{"compound": "Fe", "space_group": "R-3m", "system": "(0001) surface, 3.9 Å film", "experimental value": "bulk Fe (Im-3m): band gap 0 eV (a metal, no gap)", "method": "HSE06 hybrid DFT", "calculated energy band gap [eV]": 0.0}